DFT (PBE) run on NbPt3 in Pmmn finished: net magnetic moment μ = 0.00 μ_B/atom
r2SCAN+rVV10 run on EuGe2-type BaSi2 finished: net magnetic moment μ = 0.00 μ_B/atom
r2SCAN meta-GGA run on CsNbS2 in P63/mmc finished: V/N = 22.6 Å³/atom
DFT (PBEsol) run on AuCaCsHg3 in P3m1 finished: calculated density = 8.85 g/cc, electronic density of states at the Fermi level N(E_F) = 0.56 per eV per atom
r2SCAN+rVV10 run on Cl4GeTl2 in Aea2 finished: net magnetic moment μ = 0.00 μ_B/atom
r2SCAN meta-GGA run on As2BaMg2O8 in R-3, temperature: 300 finished: r2SCAN-BTE phonon thermal conductivity at 300 K, maximised over all directions = 4.21 W/(m·K), isotope-pure κ_ph at T = 300 K, averaged over directions (BTE, r2SCAN) = 3.39 W/(m·K), four-phonon scattering fraction for heat-carrying modes at 300 K from the Boltzmann transport equation with r2SCAN = 10 %, phonon MFP at 50% of cumulative κ_L at 300 K from the Boltzmann transport equation with r2SCAN = 10.9 nm
r2SCAN+rVV10 run on CaMgSn2Sr2 in P-4m2 finished: calculated energy band gap = 0.45 eV
r2SCAN meta-GGA run on HfTc2W in Fm-3m finished: net magnetic moment μ = 0.00 μ_B/atom
r2SCAN meta-GGA run on Ga2HgTe4 in Cmc2_1 finished: V/N = 32.8 Å³/atom
r2SCAN+rVV10 run on As14Sr3 in P2_1/c finished: frequency of the softest optical mode at the Brillouin-zone center = 31 cm^-1, highest zone-centre phonon wavenumber with the longitudinal-optical (LO) correction = 270 cm^-1
HSE06 hybrid DFT run on InS in P4_2/m finished: E_f = -0.60 eV/atom; vs expt.: InS (Pnnm): formation enthalpy -0.7157 eV/atom (298.15 K)
r2SCAN+U run on Li2NiO3 in C2/m finished: V/N = 7.9 Å³/atom
r2SCAN meta-GGA run on Na4C2N4H2(CN2) in C2 finished: calculated density = 1.95 g/cc, energy above the convex hull of competing phases = 70 meV per atom, cohesion energy = 4.42 eV/atom
r2SCAN meta-GGA run on Al3B8W in P6/mmm finished: E_f = -0.06 eV/atom
r2SCAN+rVV10, from the optical spectrum run on BClTi in P-3m1 finished: intraband plasma frequency = 2.85 eV
r2SCAN meta-GGA run on AgBiLi6O6 in R-3m finished: E_f = -1.60 eV/atom
r2SCAN+rVV10 run on F4GaRb in Cmcm finished: net magnetic moment μ = 0.00 μ_B/atom
r2SCAN meta-GGA run on pyrochlore Ge2O7Sc2 finished: average electron effective mass = 2.39 m_e
r2SCAN meta-GGA run on rock-salt SnS in Fm-3m finished: calculated density = 5.10 g/cc, energy above the convex hull of competing phases = 96 meV per atom, cohesion energy = 3.50 eV/atom, electronic density of states at the Fermi level N(E_F) = 0.01 per eV per atom; vs expt.: SnS (Pnma): cohesive energy 682 kJ/mol (heats of formation); SnS (herzenbergite, Pnma): density 5.197 g/cm³ (calculated from cell, X-ray)
r2SCAN meta-GGA run on LiZnN in F-43m finished: net magnetic moment μ = 0.00 μ_B/atom
anisotropic Eliashberg theory in PBEsol run on B2DyIr3 in P6/mmm finished: T_c obtained by solving the anisotropic Eliashberg equations = 6.3 K
r2SCAN meta-GGA run on MgIn in P4/mmm finished: V/N = 22.6 Å³/atom; vs expt.: volume 23.03 Å³/atom (diffraction)
r2SCAN meta-GGA run on B4CrV in R3m finished: calculated density = 5.02 g/cc, energy above the convex hull of competing phases = 62 meV per atom, cohesion energy = 5.99 eV/atom, electronic density of states at the Fermi level N(E_F) = 0.34 per eV per atom
DFT (PBEsol) run on CaSbTe2 in P4/mmm finished: net magnetic moment μ = 0.00 μ_B/atom
Boltzmann equation in r2SCAN run on BeI6Rb2Yb in Cmc2_1, temperature: 300 finished: κ_l,avg at T = 300 K (r²SCAN) = 0.22 W/(m·K), r2SCAN BTE phonon thermal conductivity κ_ph in the direction of poorest heat conduction at 300 K = 0.20 W/(m·K), κ_L anisotropy (max/min) at 300 K from the r²SCAN phonon BTE = 1.25, ⟨Γ/ω⟩ (phonon BTE, r2SCAN, 300 K) = 7.9 %, proportion of κ_L due to wave-like phonon tunnelling at 300 K (Boltzmann equation, r2SCAN) = 44 %
r2SCAN+rVV10 run on AgTeO2(NO3) in Pbcn finished: Brillouin figure (n⁷p²/ρv)_max = 798 10⁻⁹ m² s/kg, pressure derivative of the average refractive index (dn/dP) = 18.99 10⁻³ per GPa, highest photoelastic stress coefficient = 61.88 per TPa, maximum M_2 (longitudinal acoustic mode) = 35.4 10⁻¹⁵ s³/kg
r2SCAN meta-GGA run on CuK2Sr in P-3m1 finished: E_f = -0.01 eV/atom
r2SCAN+D4 run on AgCuI2 in I-42d finished: electron effective mass for density of states calculations = 0.19 m_e, smallest vertical gap to the next band up among states near the conduction band edge = 1.56 eV, smallest principal value of the conduction-band effective mass tensor = 0.20 m_e, largest principal value of the conduction-band effective mass tensor = 0.20 m_e, energy separation to the next conduction band at the CBM = 1.65 eV, m*_DOS,h = 1.85 m_e
r2SCAN meta-GGA run on ILa2Si in R-3m finished: E_f = -1.19 eV/atom
r2SCAN meta-GGA run on AlGe2Se in P-3m1 finished: splitting between the top two valence bands at the VBM = 0.00 eV, smallest vertical gap to the next band up among states near the conduction band edge = 0.57 eV, smallest separation ΔE_min to the next band for near-edge hole states = 0.00 eV, r2SCAN mean in-plane electron effective mass m_e* = 0.44 m_e
derived from a calculation of effective masses (r2SCAN on HSE06's structure, without spin-orbit coupling) run on K2LuS4Sc in P2/m finished: electron–hole mass asymmetry at the r²SCAN level (larger mean mass divided by smaller) = 1.01
r2SCAN+rVV10 run on Zr2TiN4 in R-3m finished: E_f = -1.62 eV/atom